{"formula": "orthorhombic ScNiSi2", "sg": "No. 63", "xc": "DFT (r2SCAN)", "formation enthalpy [eV atom⁻¹]": -0.77}
{"formula": "MoB", "sg": "Pnma", "xc": "DFT (r2SCAN)", "formation enthalpy [eV atom⁻¹]": -0.49, "experiment": "MoB (phase not stated): formation enthalpy -88 kJ/mol"}
{"formula": "rhombohedral Na2NiAl10O17", "sg": "No. 160", "xc": "DFT (r2SCAN)", "formation enthalpy [eV atom⁻¹]": -3.02}
{"formula": "monoclinic Co3Ni2Pd", "sg": "No. 12", "xc": "DFT (r2SCAN)", "formation enthalpy [eV atom⁻¹]": 0.02}
{"formula": "tetragonal Nb12N13", "sg": "No. 119", "xc": "DFT (r2SCAN)", "formation enthalpy [eV atom⁻¹]": -1.28}
{"formula": "cubic YMg2", "sg": "No. 227", "xc": "DFT (r2SCAN)", "formation enthalpy [eV atom⁻¹]": -0.11, "experiment": "YMg2 (P63/mmc): formation enthalpy -36.01 kJ/mol (calorimetry)"}
{"formula": "Sc4As3Te", "sg": "Pm-3m", "xc": "r2SCAN+rVV10", "formation enthalpy [eV atom⁻¹]": -1.51}
{"formula": "orthorhombic Cu2Zn7Se8", "sg": "No. 44", "xc": "DFT (r2SCAN)", "formation enthalpy [eV atom⁻¹]": -0.66}
{"formula": "Li11Zr24N36H", "sg": "Pmm2", "case": "no spin", "xc": "DFT (r2SCAN)", "formation enthalpy [eV atom⁻¹]": -1.68}
{"formula": "W12FeAl", "sg": "Cmmm", "xc": "DFT (r2SCAN)", "formation enthalpy [eV atom⁻¹]": 0.02}
{"formula": "orthorhombic Li2CdS2", "sg": "No. 33", "xc": "r2SCAN+rVV10", "formation enthalpy [eV atom⁻¹]": -1.14}
{"formula": "tetragonal La2MgAl2O7", "sg": "No. 113", "xc": "DFT (r2SCAN)", "formation enthalpy [eV atom⁻¹]": -3.42}
{"formula": "tetragonal K4W4O13", "sg": "No. 123", "xc": "DFT (r2SCAN)", "formation enthalpy [eV atom⁻¹]": -2.35}
{"formula": "triclinic Lu3V8PO24", "sg": "No. 1", "xc": "hybrid DFT (HSE06)", "formation enthalpy [eV atom⁻¹]": -2.69}
{"formula": "trigonal Zn2In2N3", "sg": "No. 164", "xc": "DFT (r2SCAN)", "formation enthalpy [eV atom⁻¹]": -0.01}
{"formula": "monoclinic Sc2Se2S", "sg": "No. 12", "xc": "r2SCANh", "formation enthalpy [eV atom⁻¹]": -2.09}
{"formula": "trigonal Ni6Ag3Cd2In13", "sg": "No. 156", "xc": "DFT (r2SCAN)", "formation enthalpy [eV atom⁻¹]": -0.12}
{"formula": "Sb4Se3", "sg": "R-3m", "xc": "r2SCAN+D4", "formation enthalpy [eV atom⁻¹]": -0.18}
{"formula": "orthorhombic Zn2GaTaN4", "sg": "No. 31", "xc": "DFT (r2SCAN)", "formation enthalpy [eV atom⁻¹]": -0.68}
{"formula": "CaPb(BO3)2", "sg": "R-3", "xc": "DFT (r2SCAN)", "formation enthalpy [eV atom⁻¹]": -2.35}
{"formula": "tetragonal Be2SiO4", "sg": "No. 122", "xc": "DFT (r2SCAN)", "formation enthalpy [eV atom⁻¹]": -2.94, "experiment": "Be2SiO4 (trigonal, R-3): formation enthalpy -2145 kJ/mol"}
{"formula": "orthorhombic GdAlTiO5", "sg": "No. 55", "xc": "r2SCAN+U", "formation enthalpy [eV atom⁻¹]": -3.54}
{"formula": "SrCa2Ga2Si2", "sg": "Immm", "xc": "DFT (r2SCAN)", "formation enthalpy [eV atom⁻¹]": -0.61}
{"formula": "hexagonal La3TaSe3S4", "sg": "No. 173", "xc": "DFT (r2SCAN)", "formation enthalpy [eV atom⁻¹]": -1.97}
{"formula": "La2CdAs2P2", "sg": "C222", "xc": "DFT (r2SCAN)", "formation enthalpy [eV atom⁻¹]": -1.05}
{"formula": "triclinic Ba7O5(O2)2", "sg": "No. 2", "xc": "DFT (r2SCAN)", "formation enthalpy [eV atom⁻¹]": -2.50}
{"formula": "orthorhombic CaNi5", "sg": "No. 63", "xc": "DFT (r2SCAN)", "formation enthalpy [eV atom⁻¹]": -0.01}
{"formula": "hexagonal Ta2C", "sg": "No. 186", "xc": "DFT (r2SCAN)", "formation enthalpy [eV atom⁻¹]": -0.62, "experiment": "Ta2C (P-3m1): formation enthalpy -51 kcal/mol, or -0.737 eV/atom (298 K)"}
{"formula": "rhombohedral K2Sn2O3", "xc": "r2SCAN+rVV10", "formation enthalpy [eV atom⁻¹]": -1.63}
{"formula": "cubic Ag4Ir6O19", "sg": "No. 197", "xc": "DFT (r2SCAN)", "formation enthalpy [eV atom⁻¹]": -0.55}
{"formula": "rhombohedral Si4BiAsH4", "sg": "No. 160", "xc": "HSE06+D3", "formation enthalpy [eV atom⁻¹]": 0.10}
{"formula": "scheelite-type PuGeO4", "xc": "r2SCAN+U", "formation enthalpy [eV atom⁻¹]": -2.73}